Calculated properties

| crystal | space group | case | measured | theory | average volume per atom [Å³/atom] |
|---|---|---|---|---|---|
| Ca<sub>5</sub>Ge<sub>2</sub>MgO<sub>2</sub> | Imm2 | - | - | MACE-MPA-0 (machine-learned potential) | 21 |
| HgSe | Cmc2<sub>1</sub> | - | HgSe (F-43m): volume = 28.07 Å³/atom (diffraction) | DFT (LDA) | 28 |
| IrTa | Pnma | - | IrTa (Pmma): volume = 15.47 Å³/atom (diffraction) | rev-vdW-DF2 | 16 |
| FSY | P4/nmm | - | FSY (P63/mmc): volume = 19.75 Å³/atom (diffraction) | DFT (PBEsol) | 19 |
| C<sub>6</sub>NbSi<sub>5</sub> | P3m1 | - | - | DFT (PBEsol) | 11 |
| InSnF5 | Immm | +0.75% biaxial strain in the (001) plane | - | DFT (PBEsol) | 21 |
| Al<sub>3</sub>BP<sub>4</sub> | R3m | - | - | DFT (PBEsol) | 18 |
| Br<sub>6</sub>K<sub>2</sub>PTl | R-3 | - | - | DFT (PBEsol) | 35 |
| Au<sub>2</sub>Cs<sub>3</sub>I | Immm | - | - | r²SCAN+D3(BJ)-ATM+SOC | 50 |
| L1₂-ordered AgPd<sub>3</sub> | - | - | - | rev-vdW-DF2 | 16 |
| BeSe<sub>2</sub>Te<sub>3</sub>Zn<sub>4</sub> | Cm | - | - | MACE-MPA-0 (machine-learned potential) | 26 |
| full-Heusler Pd<sub>2</sub>SnY | - | at p = 7.5 GPa | Pd2SnY (Fm-3m) at ambient pressure: volume = 18.81 Å³/atom (diffraction) | DFT (PBEsol) | 18 |